Ruddlesden–Popper Sr3Ti2O7 [I4/mmm] | SCAN | volume: 13 Å³ per atom [measured: volume 12.92 Å³/atom (diffraction)]
IrO₂ [P4₂/mnm, tetragonal] | revPBE | volume: 11 Å³ per atom [measured: volume 10.68 Å³/atom (diffraction)]
otavite (CdCO₃) [R-3c, rhombohedral] | r²SCAN+rVV10 | volume: 11 Å³ per atom [measured: volume 11.39 Å³/atom (diffraction)]
ErPt₃ [Pm-3m, cubic] | HSEsol | volume: 16 Å³ per atom [measured: volume 16.63 Å³/atom (diffraction)]
D022 TaPd₃ [I4/mmm, tetragonal] | optB86b-vdW | volume: 15 Å³ per atom [measured: volume 15.01 Å³/atom (diffraction)]
sillenite Bi₁₂SiO₂₀ | MS2 | volume: 16 Å³ per atom [measured: volume 15.63 Å³/atom (diffraction)]
CsCdAuS₂ [Cmme, orthorhombic] | PBEsol | volume: 27 Å³ per atom [measured: volume 27.93 Å³/atom (diffraction)]
alpha-SnO [P4/nmm] | rev-vdW-DF2 | volume: 18 Å³ per atom [measured: volume 17.48 Å³/atom (diffraction)]
SbSeI [Pnma, orthorhombic] | r2SCAN | volume: 34 Å³ per atom [measured: volume 31.15 Å³/atom (diffraction)]
AuSe [C2/m, monoclinic] | vdW-DF3-opt2 | volume: 23 Å³ per atom [measured: volume 23.02 Å³/atom (diffraction)]
geikielite (MgTiO₃) | BEEF-vdW | volume: 11 Å³ per atom [measured: volume 10.25 Å³/atom (diffraction)]
NZP-type RbTi₂(PO₄)₃ | revPBE | volume: 14 Å³ per atom [measured: volume 12.97 Å³/atom (295 K, diffraction)]